Computed values

SiPO₃N (#146) / r2SCAN / electronic permittivity by r2SCAN 2.04
AlFe₄Si₈ (#123), double counting: fixed, kelvin: 600 / PBEsol+DMFT at 600 K with a fixed double counting / magnetic ions' share of the states at the poorer edge of the gap by DMFT, taken as 0 if there is no gap or a wide band sets it 0.0 %
Zr₃CaSe₆Cl₂ (#166) / r2SCAN+rVV10 / magnetic moment 0.0 μB/atom
TiLi₂SiO₅ (#2) / r2SCAN+U / volume 11 Å³/atom
FeTlF₄ (#14) / PBE / density 5.68 g/cm³ / energy above competing phases 7 meV/atom / cohesive energy 4.01 eV/atom
Be₃S₂O₈Cl₂ (#122) / HSE06 / calculated least direct gap 7.46 eV / density 1.61 g/cm³ / energy above competing phases 23 meV/atom
Ti₂SiO₅ (#141) / r2SCAN / density 3.64 g/cm³ / energy above competing phases 19 meV/atom / cohesive energy 6.62 eV/atom
Cu₂KRbF₆ (#83) / HSE06 / calculated least direct gap 4.69 eV / density 4.23 g/cm³
TaTl₂LiTe₄ (#121) / r2SCAN+rVV10 / formation energy -0.5 eV/atom
Mn₃La₂O₆ (#2) / r2SCAN+U / formation energy -2.6 eV/atom
Os4Al5 (I4/mmm) / r2SCAN / formation energy -0.2 eV/atom
antifluorite Rb₂S / r2SCAN / calculated band gap 2.4 eV
AlNaSi (#62) / LAK / volume 19 Å³/atom [observed: AlNaSi (P4/nmm): volume 21.03 Å³/atom (diffraction)]
Lu2NiGa3 (Cm) / r2SCAN / formation energy -0.7 eV/atom
BaK₂O₂ (#9) / HSE06 / volume 23 Å³/atom
ScSI (#156) / PBE / volume 32 Å³/atom
MnK₂P (#129) / a learned potential, on a structure that the potential relaxed and DFT didn't / volume by a learned potential, on a structure that it relaxed and DFT didn't 37.37 Å³ per atom / formation energy by a learned potential, on a structure that it relaxed and DFT didn't -0.374 eV per atom / energy above rivals by a learned potential, on a structure that it relaxed and DFT didn't 3 meV per atom
K2Sn2O3 (I213) / HSE06 / formation energy -1.4 eV/atom
CuAgB₂S₄ (#82) / HSEsol / volume 15 Å³/atom
NiO₂H (#15) / r2SCAN / largest atomic moment 1.59 μB / magnetisation 0.00 T / lead of parallel spins over the best other order -2 meV per magnetic atom
TiSrNa₂O₄ (#121) / r2SCAN / magnetic moment 0.0 μB/atom
CaPbSiO5 (C2/c) / PBE / density 5.45 g/cm³ / energy above competing phases 36 meV/atom / cohesive energy 5.28 eV/atom
NaVN2 (P4/nmm) / HSE06 / calculated band gap 0.8 eV
Na2BeF4 (P-3m1) / G0W0 from r2SCAN / least direct gap by G0W0 from r2SCAN 12.12 eV / excess of the least direct gap over the band gap by G0W0 from r2SCAN 0.03 eV